First-principles data

Crystal  Space group  Case  experiment  Method  Remark  Computed smallest direct gap [eV]
rock-salt CsCl  Fm-3m  -  CsCl (CsCl type, Pm-3m): band gap 8.3 eV (mostly low-temperature values)  HSE06@PBE  -  6.372
C  Fd-3m  (111) surface, 22.6 Å film, hydrogen-capped  bulk C (diamond, Fd-3m): smallest direct gap 7.3 eV (Γ25'v to Γ15c)  HSE06@PBE  -  3.181
Al2BAs3  P3m1  (11-20)-oriented surface, film thickness 7.7 Å  -  HSE06  -  1.609
pyrite-type ZnSe2  Pa-3  (110) surface, 8.8 Å film  -  HSE06@PBE  -  1.842
WMoS3Se  Pm  -  -  HSE06@PBE  -  2.012
MgPbCSe  R3m  (11-20)-oriented surface, film thickness 5.9 Å  -  vdW-DF-C09  doubtful: the cells may differ in a second way, such as a distortion that only some of them made, so their differences needn't come from the stated change  0.556
ordered CdS0.5Se0.5  P3m1  (11-20)-oriented surface, film thickness 8.6 Å  -  HSE06@PBE  -  2.478
KF  Fm-3m  (110)-oriented surface, film thickness 15.0 Å  bulk KF (rocksalt, Fm-3m): band gap 10.7 eV  HSE06@PBE  -  6.669
stishovite (SiO2)  P42/mnm  (001)-oriented surface, film thickness 8.1 Å  bulk SiO2 (P42/mnm): optical gap 8.75 eV (single crystal, 290 K, optical absorption threshold)  PBE  -  2.433
In4TeSSe2  Cm  -  -  PBE+D3(BJ)  -  0.254
ordered Hf0.5Ti0.5O2  P21/m  -  -  HSEsol  -  5.201
ordered Hf0.5Zr0.5O2  Cmmm  -  -  HSE06@PBE  -  5.545
SrCl2  -  (010) slab, thickness: approx. 13 Å  -  HSE06  -  6.446
W2MoS5Se  Cm  -  -  HSE06@PBE  -  1.593
ordered Ga0.5Al0.5Sb  P3m1  (11-20)-oriented surface, film thickness 8.8 Å  -  PBE  -  1.292
cubic GaSb  -  (110)-oriented surface, film thickness 12.8 Å  bulk GaSb (zincblende, F-43m): band gap 0.75 eV (300 K)  PBE0@PBE  -  2.064